Calculated properties

Task: estimate the r²SCAN result for the Cr-Ni-Ir compound CrNi2Ir (space group Pmm2, no. 25).
Answer: resistivity × MFP, worst axis 16.3 ×10⁻¹⁶ Ω m²

Task: estimate the r²SCAN+U+rVV10 result for NaCrCl4 (sodium chromium chloride) (space group C2/c, no. 15).
Answer: energy separation between the spin-up and spin-down valence band maxima 0.11 eV and E_CBM(opposite spin) − E_CBM 1.11 eV

Q: What does r²SCAN give for BaMg4Ge2 (space group P42/mnm)?
A: The real part of the relative permittivity at 633 nm is 3.5 and the imaginary part of the relative permittivity at 633 nm is 23.

Q: What does r²SCAN give for Ba4PtAs (space group I4/mcm)?
A: The per-atom electron population of the occupied As(4p) states is 4.9 and the DOS-weighted average of E − E_F over occupied As 4p states is -2.14 eV.

Q: What does r²SCAN give for Sn3Se2Cl2 (space group C2/m, no. 12)?
A: The bandgap (r2SCAN, SOC not included) is 0.77 eV.

Task: estimate the r²SCAN result for monoclinic tridymite (SiO2) (space group Cc).
Answer: volume 14.8 Å³ per atom
In experiments on it, the volume is 14.74 Å³/atom (298 K, diffraction).

Task: estimate the r²SCAN result for the Sc-Pt-In compound Sc8PtIn3 (space group P63mc, no. 186).
Answer: average atomic basin volume of scandium from Bader analysis 13.7 Å3, average atomic basin volume of platinum from Bader analysis 39.7 Å3 and average atomic basin volume of indium from Bader analysis 40.1 Å3

Task: estimate the r²SCAN result for Cs2AgLuF6 (cesium silver lutetium fluoride) (space group Fm-3m, no. 225).
Answer: hull distance 0.0 meV atom⁻¹, atomization energy per atom 4.59 eV per atom and crystal density 5.74 g/cm³

Q: What does r²SCAN+rVV10 give for C12H9Ag3As2N2O12 (space group P-1)?
A: The elastic modulus c11 is 35.8 GPa, the elastic modulus c12 is 19.5 GPa, the elastic modulus c13 is 15.8 GPa, the elastic modulus c22 is 40.6 GPa, the elastic modulus c23 is 27.7 GPa and the elastic modulus c33 is 52.9 GPa.

Task: estimate the r²SCAN+rVV10 result for plutonium triiodide (PuI3) (space group R-3, no. 148).
Answer: electron effective mass m_n* (density of states) 20 m_0, effective conduction band density of states (300 K) 2.3e+21 per cm³, energy separation to the next conduction band of the same spin 0.02 eV, hole DOS effective mass 26 m_0, effective valence band density of states (300 K) 3.4e+21 per cm³ and energy separation to the next valence band of the same spin 0.02 eV

Task: estimate the r²SCAN result for the La-Y-Pd compound LaYPd6 (space group P4/mmm, no. 123).
Answer: per-atom electron population of the occupied Pd(4d) states 9.3 and DOS-weighted average of E − E_F over occupied Pd 4d states -2.63 eV

Task: estimate the r²SCAN result for LiLaTh2N4 (lithium lanthanum thorium nitride) (space group Cmcm, no. 63).
Answer: a-axis electron effective mass 0.62 m_0, electron mass parallel to the b-axis 0.79 m_0 and electron effective mass along c 1.2 m_0

Q: What does r²SCAN+rVV10 give for CsMgCd3As3 (cesium magnesium cadmium arsenide) (space group Pmm2, no. 25)?
A: The electron effective mass m_n* (density of states) is 0.14 m_0, the effective conduction band density of states (300 K) is 1.3e+18 per cm³, the ΔE to next CB is 0.18 eV, the m_h is 0.96 m_0, the hole DOS effective mass is 1.3 m_0 and the effective valence band density of states (300 K) is 3.8e+19 per cm³.

Q: What does r²SCAN give for the Sc-Rh-Ir compound Sc6Rh5Ir (space group Cmmm, no. 65)?
A: The CIELAB lightness L* is 74, the colour parameter a* is 7, the b* is 21 and the C*_ab is 23.

Task: estimate the r²SCAN+U result for orthorhombic La2CoO4 (space group Cmce, no. 64).
Answer: energy separation to the next valence band of the same spin 0.20 eV

Task: estimate the r²SCAN+U result for Ba2CrWO6 (barium chromium tungsten oxide) (space group I4/mmm, no. 139).
Answer: closest W–O contact distance 1.92 Å, closest Cr–O contact distance 2.04 Å and closest Ba–O contact distance 2.82 Å

Task: estimate the r²SCAN result for the Ca-Sn compound Ca5Sn4 (space group C2/m, no. 12).
Answer: Drude plasma energy ħΩ_p 1.68 eV, rms band velocity at the Fermi level 3.25 ×10⁵ m/s, ρ·λ 66.3 ×10⁻¹⁶ Ω m², minimum plasma frequency 0.96 eV, ω_p,max 2.16 eV and ρ_0λ along the best axis 44.4 ×10⁻¹⁶ Ω m²

Q: What does r²SCAN give for IrZn2Ge (iridium zinc germanide) (space group P63/mmc, no. 194)?
A: The bulk modulus B_0 is 153 GPa.

Q: What does r²SCAN + spin-orbit coupling give for C10H12N4OS (space group P-1, no. 2)?
A: The valence-band spin splitting is 0.00 meV, the linear spin-splitting coefficient for holes is 0.00 eV Å, the SOC-induced conduction-band spin splitting is 0.00 meV and the conduction-band spin-splitting coefficient α is 0.00 eV Å.

Task: estimate the r²SCAN result for EuS (space group Pm-3m).
Answer: site-projected magnetic moment of Eu 6.88 Bohr magnetons and site-projected magnetic moment of S -0.07 Bohr magnetons

Task: estimate the r²SCAN+rVV10 result for Sr3SbAs (space group Pmmn, no. 59).
Answer: theoretical smallest direct gap including spin–orbit coupling (SOC) 1.14 eV

Q: What does r²SCAN give for the Pd-Pt-Cu compound Pd3PtCu12 (space group P4/mmm, no. 123)?
A: The theoretical band gap is 0.00 eV.

Q: What does r²SCAN+rVV10 give for BaAsF (space group C2/m, no. 12)?
A: The spectral width of the hyperbolic regime is 0.31 eV and the absorptive part ε_2 of the interband dielectric function averaged from 800 to 2500 nm is 5.0.

Task: estimate the r²SCAN+U+rVV10 shifted to the HSE06 gap result for Tl2CoCl2F2 (space group C2/m).
Answer: zero-frequency electronic refractive index 1.95, clamped-ion dielectric permittivity ε(∞) 3.79, real part of the complex refractive index at 589 nm 2.00, birefringence in the long-wavelength limit 0.040, birefringence at 589 nm 0.047 and Abbe number 27

Task: estimate the r²SCAN result for BaSrNi2As4 (barium strontium nickel arsenide) (space group Amm2, no. 38).
Answer: abs(C_Q) for Sr 3.29 MHz and highest nuclear quadrupole resonance frequency of strontium 0.545 MHz

Task: estimate the r²SCAN result for VPtGe (vanadium platinum germanide) (space group P21/m, no. 11).
Answer: Drude plasma energy ħΩ_p 3.16 eV, rms band velocity at the Fermi level 3.78 ×10⁵ m/s, ρ·λ 22.3 ×10⁻¹⁶ Ω m², minimum plasma frequency 1.90 eV, ω_p,max 3.89 eV and ρ_0λ along the best axis 16.5 ×10⁻¹⁶ Ω m²

Q: What does r²SCAN give for the Sc-Ti-Co-Rh compound ScTiCoRh (space group P4mm, no. 99)?
A: The per-atom electron population of the occupied Rh(4d) states is 8.4 and the DOS-weighted average of E − E_F over occupied Rh 4d states is -3.28 eV.

Task: estimate the r²SCAN+rVV10 result for C19H20INO3 (space group P1, no. 1).
Answer: V_zz at the N nucleus -5.02 ×10²¹ V/m², η_Q(N) 0.05, abs(C_Q) for N 2.48 MHz, highest nuclear quadrupole resonance frequency of nitrogen 1.89 MHz, V_zz at the I nucleus 8.61 ×10²¹ V/m² and η_Q(I) 0.41

Task: estimate the r²SCAN result for RhCu3Ga3 (space group P63/m).
Answer: electronic DOS at the Fermi energy 0.36 per eV per atom

Q: What does r²SCAN give for Y4NiRh2 (space group R-3m)?
A: The wavelength of the reflectance dip is 470 nm and the R at the reflectance dip is 37 %.

Q: What does r²SCAN+rVV10 give for K2Pd2NpSe4 (potassium palladium neptunium selenide) (space group C2/m, no. 12)?
A: The average net Bader charge per K atom is 0.80 e, the average net Bader charge per Pd atom is 0.01 e, the average net Bader charge per Np atom is 1.83 e and the average net Bader charge per Se atom is -0.86 e.

Task: estimate the r²SCAN result for Li4CrO5 (lithium chromium oxide) (space group C2/c, no. 15).
Answer: theoretical E_g^dir 1.50 eV